Simulation summary

AuGeAs (space group R3m) by DFT (r2SCAN) -> electron effective mass m* 0.18 m_e
Ti3Au (space group P4/mmm) by BEEF-vdW -> average volume per atom 17.3 Å^3/atom; vs observed: Ti3Au (Pm-3m): volume = 17.83 Å³/atom (diffraction)
Pt3Rh (space group Pm-3m), on the lattice of Mn3Rh by DFT (r2SCAN) (remark: without LO-TO splitting) -> highest-frequency Γ mode without LO–TO splitting 373 1/cm
Cu2Al2SeTe3 (space group C2) by DFT (r2SCAN) -> computed band gap 1.42 eV
Ni4SnSiO8 (space group F-43m) by DFT-PBEsol -> average volume per atom 10.1 Å^3/atom
Cs2Li3I5 (space group C2/m), pressure: 6 GPa by N12-SX -> computed direct gap Eg,dir 4.742 eV
Nb6NiPt (space group Pm-3) by MS1 -> ΔHf -0.28 eV/atom
rocksalt yttrium(III) nitride by vdW-DF -> computed band gap 0.35 eV; vs observed: band gap = 1.5 eV